Resistivity at 300 K: theory against experiment

full-Heusler LuPd2Sn
- measured: 64.4 μΩ cm (polycrystal, 300 K, ac van der Pauw four-probe)
- calculated, PBEsol: 42.52 μΩ cm
- calculated, r2SCAN: 42.21 μΩ cm

Th3P4-type La3Te4
- measured: 360 μΩ cm (polycrystal, 295 K, PPMS transport measurement)
- measured: 250 μΩ cm (300 K)
- calculated, PBEsol + spin-orbit coupling: 190 μΩ cm
- calculated, the Boltzmann equation for a metal (on r²SCAN's electron-phonon coupling, with PBEsol's spin-orbit correction): 271.7 μΩ cm
- calculated, r2SCAN: 260 μΩ cm

D1a MoNi4
- measured: 48 μΩ cm (298 K)
- calculated, PBEsol: 31.92 μΩ cm
- calculated, r2SCAN: 33.56 μΩ cm

NaCl-type ThS
- measured: 20 μΩ cm (polycrystal, 295 K, approximate value)
- calculated, r2SCAN: 11.41 μΩ cm
- calculated, PBEsol: 6.95 μΩ cm

B2 MgAg
- measured: 4.873 μΩ cm
- calculated, r2SCAN: 3.753 μΩ cm
- calculated, PBEsol: 3.785 μΩ cm

LiSn (P2/m)
- measured: 30.1 μΩ cm (323 K, electrical conductivity)
- calculated, r2SCAN: 15.12 μΩ cm

beta-W
- measured: 200 μΩ cm (β-W (A15), metastable phase stabilised by small amounts of oxygen)
- calculated, the Boltzmann equation for a metal (on r²SCAN's electron-phonon coupling, with PBEsol's spin-orbit correction): 26.36 μΩ cm
- calculated, PBEsol + spin-orbit coupling: 28 μΩ cm
- calculated, r2SCAN: 13 μΩ cm

ZrTe3 (P21/m)
- measured: 100 μΩ cm (single crystal, 300 K, four-probe)
- measured: 200 μΩ cm (single crystal, 300 K, four-probe)
- calculated, PBEsol + spin-orbit coupling: 40 μΩ cm

α-Ta2C
- measured: 49 μΩ cm (293 K)
- calculated, r2SCAN: 14 μΩ cm
- calculated, PBEsol: 14.76 μΩ cm
- calculated, the Boltzmann equation for a metal (on r²SCAN's electron-phonon coupling, with PBEsol's spin-orbit correction): 26.6 μΩ cm
- calculated, PBEsol + spin-orbit coupling: 28 μΩ cm

α-ThC2 (C2/c)
- measured: 30 μΩ cm (298 K)
- calculated, r2SCAN: 10.95 μΩ cm

rock-salt TaC (Fm-3m)
- measured: 25 μΩ cm (cubic (A1))
- calculated, PBEsol + spin-orbit coupling: 15 μΩ cm
- calculated, r2SCAN: 19.84 μΩ cm
- calculated, the Boltzmann equation for a metal (on r²SCAN's electron-phonon coupling, with PBEsol's spin-orbit correction): 19.83 μΩ cm
- calculated, PBEsol: 15.03 μΩ cm

stage-1 KC8
- measured: 10 μΩ cm (in the basal plane, 298 K, conductivity, four-point)
- measured: 9.09 μΩ cm (in the basal plane, 300 K, stage 1)
- measured: 10.5 μΩ cm (in the basal plane, 300 K, electrical conductivity, graphite intercalation compound)
- calculated, r2SCAN: 10.51 μΩ cm

rock-salt LaO (Fm-3m)
- measured: 270 μΩ cm (NaCl type, 300 K)
- calculated, PBEsol: 15.34 μΩ cm
- calculated, phonons alone in r²SCAN, at 300 K: 32.19 μΩ cm

D022 TaAl3
- measured: 141.9 μΩ cm
- calculated, PBEsol: 23.54 μΩ cm
- calculated, r2SCAN: 23.42 μΩ cm

AlB2-type YB2 (P6/mmm)
- measured: 39 μΩ cm (300 K)
- calculated, PBEsol: 12.94 μΩ cm
- calculated, r2SCAN: 14.63 μΩ cm

Mn3B4 (Immm)
- measured: 62 μΩ cm (293 K)
- calculated, PBEsol: 34 μΩ cm
- calculated, phonons alone in PBEsol, with the spins held in order, at 300 K: 33.83 μΩ cm